Simulation summary

[vdW-DF2] hexagonal CrH [P63/mmc]: Cr spin moment = 0.00 μ_B
[SCAN] Cr [No. 229]: Cr spin moment = 2.30 μ_B [expt.: ordered moment = 0.4 μB (for Cr, neutron diffraction)]
[revPBE] marcasite CrSb₂: Cr spin moment = 2.73 μ_B [expt.: ordered moment = 1.94 μB (marcasite/loellingite type, for Cr, 4 K, neutron diffraction)]
[r2SCAN0] Cr3B4 [Immm]: Cr spin moment = 2.69 μ_B
[r2SCAN+D4] A15 Cr₃Ga: Cr spin moment = 2.91 μ_B
[SCAN] thallium chromium selenide (TlCr₅Se₈) [No. 12]: Cr spin moment = 2.80 μ_B
[HSE] chromium fluoride (CrF₂) [No. 14]: Cr spin moment = 3.13 μ_B [expt.: ordered moment = 3.96 μB (for Cr, 4.2 K)]
[r2SCAN+D4] CrB [Cmcm]: Cr spin moment = 0.54 μ_B
[r2SCANh] spinel HgCr₂Se₄: Cr spin moment = 3.00 μ_B [expt.: ordered moment = 3 μB (for Cr, 2 K, saturation magnetization per Cr ion)]
[optB86b-vdW] intermetallic Cr₃Ir [No. 223]: Cr spin moment = 0.86 μ_B
[PBE+D3] rutile CrO2 [P42/mnm]: Cr spin moment = 1.73 μ_B
[PBE0] FeSi-type CrSi: Cr spin moment = 2.96 μ_B
[revTPSS] CrP4 [C2/c]: Cr spin moment = 0.00 μ_B
[BLYP] monoclinic CrCl₃ (remark: it relaxed far from the starting structure): Cr spin moment = 2.69 μ_B [expt.: CrCl3 (R-3): ordered moment = 2.86 μB (single crystal, for Cr, 5.5 K, single-crystal neutron diffraction)]
[r2SCAN+U] samarium chromium oxide (SmCrO₃) [No. 62] (remark: 4f moments left out): Cr spin moment = 2.38 μ_B
[vdW-DF-cx] CrOCl [No. 59]: Cr spin moment = 2.34 μ_B
[r2SCANh] L12 CrPt3 [Pm-3m]: Cr spin moment = 3.32 μ_B, Pt spin moment = 0.13 μ_B [expt.: ordered moment = 2.88 μB (for Cr, polarized neutron diffraction), ordered moment = 0.27 μB (Cu3Au (L1_2) type, for Pt, 298 K, antiparallel to Cr moment, neutron diffraction)]
[r2SCAN+D3] chromium bromide (CrBr₃) [No. 148] (remark: D3 may have made this false): Cr spin moment = 2.85 μ_B [expt.: ordered moment = 2.83 μB (rhombohedral BiI3 type, for Cr, polarized neutron diffraction)]
[r2SCAN+rVV10] chromium chloride (CrCl₂) [No. 58]: Cr spin moment = 3.39 μ_B [expt.: ordered moment = 3.68 μB (for Cr, 4.2 K)]
[RPBE] orthorhombic Cr₇C₃: Cr spin moment = 0.00 μ_B
[r2SCAN0] B1 CrN: Cr spin moment = 2.48 μ_B [expt.: ordered moment = 2.4 μB (for Cr, in the orthorhombic phase below the Néel point, by neutron diffraction)]
[r2SCAN0] W5Si3-type Cr₅Si₃: Cr spin moment = 3.67 μ_B, Si spin moment = 0.33 μ_B
[r2SCAN+rVV10] MgCr2O4 [Cmcm]: Cr spin moment = 2.33 μ_B [expt.: MgCr2O4 (I41/amd): ordered moment = 2.08 μB (for Cr, neutron diffraction)]
[GGA-PBE] scandium chromium oxide (Sc₃CrO₆) [No. 148]: Cr spin moment = 2.38 μ_B
[r2SCAN0] delafossite CuCrO₂: Cr spin moment = 2.48 μ_B [expt.: ordered moment = 2.8 μB (for Cr, give or take 0.2, the largest moment of an elliptical helix, at 5 K, by neutron diffraction, on a single crystal)]
[PBEsol with its own U and V] spinel CdCr2Se4 [Fd-3m], on the r2SCAN structure: Cr spin moment = 3.34 μ_B
[LAK] orthorhombic CrAs: Cr spin moment = 2.92 μ_B, As spin moment = 0.00 μ_B [expt.: ordered moment = 1.7 μB (MnP type, for Cr, double helical order)]
[optB88-vdW] C15 ZrCr₂ [No. 227]: Cr spin moment = 0.00 μ_B
[LAK] zinc chromium selenide (ZnCr₂Se₄) [No. 227]: Cr spin moment = 2.96 μ_B [expt.: ordered moment = 3 μB (for Cr, 4.2 K)]
[B3LYP] Cr₂GeC MAX phase: Cr spin moment = 2.34 μ_B
[RPBE] chromium nitride (Cr₂N) [No. 162]: Cr spin moment = 1.31 μ_B
[rev-vdW-DF2] zincochromite (ZnCr₂O₄): Cr spin moment = 2.33 μ_B